| Compound | Space group | Case | Theory | Remark | Result | experiment |
|---|---|---|---|---|---|---|
| NaCaBr$_{3}$ | No. 148 | - | DFT-r2SCAN | - | shear modulus 9 GPa; Young's modulus 23 GPa | - |
| Ba$_{2}$MnTeO$_{6}$ | No. 225 | - | r2SCAN+U | - | density 6.59 g/cm³; energy above competing phases -52 meV/atom | - |
| NaMgH3 | Pnma | (100) surface | DFT-r2SCAN | - | surface energy 0.58 J/m² | - |
| ZrB | No. 166 | plane: (0 0 1), along: 1 0 0 | DFT-PBEsol | - | ideal shear strength 1.96 GPa; shear strain at the peak stress 8 % | - |
| ZnIn$_{2}$SnP$_{4}$ (114) | No. 82 | - | DFT-r2SCAN | - | surface energy 0.88 J/m² | - |
| Nowotny–Juza LiZnP (110) | - | - | DFT-r2SCAN | - | surface energy 0.67 J/m² | - |
| ZrTi2Ga4 | I4/mmm | - | anisotropic Eliashberg theory in r2SCAN | - | superconducting temperature by anisotropic Eliashberg theory in r2SCAN 0.7 K | - |
| half-Heusler LiMgN | - | - | DFT-r2SCAN | - | bulk modulus 108 GPa | - |
| LaPdCuGa$_{2}$ (112) | No. 129 | - | DFT-r2SCAN | - | surface energy 1.13 J/m² | - |
| CaFeC | No. 129 | - | r2SCAN+rVV10 | the magnetic order is undecided | magnetic moment 0.00 μB per atom | - |
| HfSbTe | No. 71 | - | r2SCAN+rVV10 | - | bulk modulus 86 GPa | - |
| Pd(AsF6)2 | P-1 | (011) surface | r2SCAN+rVV10 | - | surface energy 0.26 J/m² | - |
| CaC$_{2}$ | No. 139 | - | diffusion Monte Carlo on cohesion (with LDA's fixed nodes, against r2SCAN) | - | correction by diffusion Monte Carlo to the cohesive energy -0.03 eV per atom | - |
| Mn3Ga2O8 | C2/m | start: r²SCAN | spin-polarised G0W0@r2SCAN | - | margin from the conduction edge up to the lowest empty d level by G0W0 from r2SCAN 0.00 eV | - |
| Mn$_{4}$N$_{3}$ | No. 139 | - | DFT-r2SCAN | - | magnetisation μ0M in r2SCAN 0.12 T | - |
| ScTi$_{5}$N$_{6}$ | No. 12 | - | DFT-r2SCAN | - | bulk modulus 281 GPa | - |
| Fe$_{4}$GaAl$_{3}$ | No. 10 | - | revTPSS | - | formation energy -0.26 eV per atom | - |
| MgTe$_{6}$O$_{13}$ | No. 148 | - | diffusion Monte Carlo on cohesion (with LDA's fixed nodes) | - | cohesive energy by diffusion Monte Carlo 3.67 eV per atom | - |
| Mn$_{2}$Pd$_{3}$Sn | No. 12 | - | DFT-r2SCAN | the magnetic order is undecided | largest atomic moment 4.19 μB; magnetisation 0.00 T; size of the spin polarisation at Fermi level 0.00 %; lead of parallel spins over the best other order -25 meV per magnetic atom | - |
| RbCu$_{2}$S$_{3}$ | No. 63 | - | r2SCANh | the crystal is unstable | energy given off on taking up O2 5.87 eV per molecule | - |
| BaCaMgP$_{2}$ | No. 36 | - | DFT-r2SCAN | - | volume 26.5 Å³ per atom | - |
| KC4H4O5N2SF·H2O | P-1 | - | HSE06+D3 | - | calculated least direct gap 5.83 eV; density 2.04 g/cm³; energy above competing phases 140 meV/atom | - |
| C14 TiZn$_{2}$ (10-11) | No. 194 | - | DFT-r2SCAN | - | surface energy 1.82 J/m² | - |
| LaBi$_{2}$O$_{4}$Br | No. 123 | - | DFT-r2SCAN | - | volume 18.6 Å³ per atom | - |
| Li$_{8}$Mn$_{3}$Cr(PO$_{4}$)$_{6}$ | No. 1 | - | r2SCAN+U | - | shear modulus 40 GPa; Young's modulus 105 GPa | - |
| ZrPt$_{8}$ | No. 139 | temperature: 300 | DFT-r2SCAN | - | share of the heat-carrying phonons' scattering that is by four-phonon collisions at 300 K by the Boltzmann equation in r2SCAN 7.6 %; free path beyond which half of the heat is carried at 300 K by the Boltzmann equation in r2SCAN 11.2 nm | - |
| Ni$_{2}$GaO$_{4}$ | No. 227 | - | DFT-r2SCAN | - | bulk modulus 215 GPa | - |
| Hg3CdTe4 | P-43m | - | r2SCAN+rVV10 | - | volume 34.7 Å³ per atom | - |
| Ga$_{3}$BN$_{4}$ (31-3) | No. 8 | - | DFT-r2SCAN | - | surface energy 1.39 J/m² | - |
| TlYS$_{2}$ | No. 166 | - | r2SCAN+rVV10 | - | density 5.76 g/cm³; energy above competing phases -38 meV/atom; cohesive energy 4.95 eV/atom | - |
| B18H16S2 | P21/c | - | DFT-r2SCAN | - | volume 11.3 Å³ per atom | volume 10.87 Å³/atom (diffraction) |
| Al$_{2}$TeSe$_{2}$ | No. 109 | - | DFT-r2SCAN | - | electronic permittivity by r2SCAN 5.32 | - |